First-principles data

Compound & Space group & Case & Functional & Remark & Result & lab value \\
\hline
SrZnGa2 & Cmcm & (001) surface, 6.7 Å film & optPBE-vdW & - & calculated band gap 0.00 eV & - \\
MgPbSSe & P2/m & neutral Pb-on-S antisite, 32-atom cell & B1WC & doubtful: the moment doesn't fit the electron count, so bands are partly filled on this k-mesh & calculated widest gap near the Fermi level 0.446 eV; calculated gap between filled and empty levels 0.000 eV; net spin moment of the cell 1 μB; largest spin moment on one atom 0.268 μB & - \\
Cu₂CeSi₂ & - & slab model of the (100) surface, ~8 Å thick, outermost Ce replaced by Y & DFT-HSE06 & - & density of states within about 0.2 eV of the Fermi level 0.454 states/eV per atom & - \\
Sc2Al3Ge2 & C2/m & (100) surface, 14.4 Å film & DFT (LDA) & doubtful: it includes the strain energy of another functional's geometry & surface energy 1.40 J/m2 & - \\
NbVMn$_2$ & - & thin film exposing the (110) face, roughly 10 Å in thickness, outermost Mn sites occupied by Co & DFT-HSE06 & - & calculated band gap 0.00 eV & - \\
tetragonal CoPdNi$_2$ & I$\bar{4}$m2 & (100)-oriented surface, 5.4-Å-thick slab & PBEsol+DMFT & - & largest lasting moment of a d shell in the paramagnet 1.852 μB; largest instantaneous moment of a d shell 1.956 μB & - \\
In2PAs & Pmm2 & - & DFT-HSE06 & - & calculated widest gap near the Fermi level 0.825 eV; calculated gap between filled and empty levels 0.825 eV & - \\
orthorhombic dimagnesium tricarbide & Pnnm & Zn$_{C}$ center (2-fold site), sublattice concentration 1/24 & revTPSS & doubtful: the moment doesn't fit the electron count, so bands are partly filled on this k-mesh & net spin moment of the cell 1.845 μB; largest spin moment on one atom 0.182 μB & - \\
wurtz-stannite MgCu$_2$SiS$_4$ & - & Ga$_{Mg}$ center, sublattice concentration 1/4 & DFT (LDA) & - & net spin moment of the cell 0.923 μB; largest spin moment on one atom 0.338 μB & - \\
tetragonal Sr$_2$YCu$_3$O$_6$ & P4/mmm & (101)-oriented surface, 7.1-Å-thick slab & r2SCAN+D3(BJ)-ATM & - & density of states within about 0.2 eV of the Fermi level 0.373 states/eV per atom & - \\
rhombohedral NbWS$_4$ & R3m & W$_{Nb}^{0}$ center (site 2 of 2), supercell of 36 atoms & optB88-vdW & - & density of states within about 0.4 eV of the Fermi level 0.338 states/eV per atom & - \\
trigonal tantalum digermanide & P3$_2$12 & Ni$_{Ge}$ center, sublattice concentration 1/18 & SevenNet-0 (machine-learned potential) & - & substitution energy 0.01 eV & - \\
tetragonal TiW$_2$ & I4/mmm & (101)-oriented surface, 11.9-Å-thick slab & r2SCAN+SOC & - & work function 4.04 eV & - \\
tetra-auricupride (AuCu) & - & Be$_{Cu}$ center, sublattice concentration 1/16 & DFT-HSE06 & - & density of states within about 0.4 eV of the Fermi level 0.241 states/eV per atom & - \\
tetragonal Mn$_5$ZnGa$_2$ & I4/mmm & (100)-oriented surface, 9.4-Å-thick slab & DFT-HSE06 & doubtful: it includes the strain energy of another functional's geometry & surface energy 1.02 J/m2 & - \\
hexagonal Sc$_6$NiPt$_3$Cu$_6$ & P$\bar{6}$ & - & PET-OMat-S (machine-learned potential) & - & transverse speed of sound in a polycrystal 2.092 km/s; elastic Debye temperature 272.3 K & - \\
tetragonal BaSr$_3$CaZn & I4/mmm & - & r2SCAN+SOC & - & volume 46.1 Å³/atom & - \\
corundum-type divanadium trioxide & R$\bar{3}$c & - & PBEsol+DMFT & - & calculated band gap 0.00 eV & V2O3 (monoclinic, antiferromagnetic insulator, C2/c): band gap 0.75 eV (single crystal, optical conductivity) \\
triclinic W$_2$TlInO$_2$Br$_8$ & P$\bar{1}$ & - & r2SCAN+rVV10 & - & mean distance from In to its 8 nearest neighbours 3.272 Å & - \\
orthorhombic MgScNi & Cmcm & (001)-oriented surface, 3.8-Å-thick slab & HSEsol & - & density of states within about 0.2 eV of the Fermi level 0.705 states/eV per atom & - \\
cubic LiSr$_2$RuO$_6$ & Fm$\bar{3}$m & V$_{Sr}^{0}$ center, 40-atom supercell, elemental reference states & LAK & doubtful: it includes the strain energy of another functional's geometry & defect formation energy 8.48 eV & - \\
orthorhombic Cd$_6$STe$_5$ & C222 & V$_{Cd}^{0}$ center (next to 4 Te), supercell of 24 atoms & vdW-DF2 & doubtful & net spin moment of the cell 0.002 μB; largest spin moment on one atom 0.000 μB & - \\
rhombohedral Hf$_4$Zr$_3$C$_7$ & R$\bar{3}$m & V$_{Zr}^{0}$ center (site 2 of 2), supercell of 42 atoms & DFT-HSE06 & - & density of states within about 0.4 eV of the Fermi level 0.219 states/eV per atom & - \\
monoclinic Sc$_6$Se$_5$ & C2/m & - & PET-OMat-S (machine-learned potential) & - & shear modulus (Hill average) 26.85 GPa; Young's modulus (Hill average) 70.85 GPa; Poisson's ratio (Hill average) 0.319; longitudinal speed of sound in a polycrystal 4.664 km/s; transverse speed of sound in a polycrystal 2.403 km/s; elastic Debye temperature 287.8 K & - \\